DFT results

Crystal & Space group & System & Method & Remark & Computed direct gap E$_g$,dir [eV] & measured \\
\hline
SnGe2SiO8 & Pmmm & -1.5% biaxial strain in the (001) plane & PBE+D3(BJ) & - & 1.689 & - \\
trigonal InGaN$_2$ & P3m1 & at 6 GPa & GW (G₀W₀@PBE) & - & 1.127 & In0.5Ga0.5N (alloy, wurtzite, P63mc): band gap = 1.75 eV (film, 295 K, optical absorption) \\
monoclinic Ga$_3$Al$_3$NP$_5$ & Cm & +2% uniaxial strain along [010] & GGA-PBE & doubtful: the gap is so narrow that the bands may be crossed or inverted & 0.116 & - \\
Cs2Al2SO3 & R-3m & +0.75% biaxial strain in the (0001) plane & HSE06@PBE & - & 4.655 & - \\
hexagonal La$_2$O$_3$ & P-3m1 & - & HSE & - & 5.434 & La2O3 (C-form, Ia-3): optical gap = 5.6 eV (film, onset of strong absorption, UV absorption edge) \\
In4Se3S & P3m1 & - & GGA-PBE & - & 0.402 & - \\
trigonal MgSnN$_2$ & P3m1 & - & r2SCAN+D3(BJ) & doubtful: the gap is so narrow that the bands may be crossed or inverted & 0.036 & MgSnN2 (alloy, Fm-3m): band gap = 2.3 eV \\
MgSiO3 & R3c & +1.5% uniaxial strain along [0001] & GGA-PBEsol & - & 4.995 & unstrained MgSiO3 (enstatite, Pbca): band gap = 8.8 eV (300 K, normal-incidence specular reflectance) \\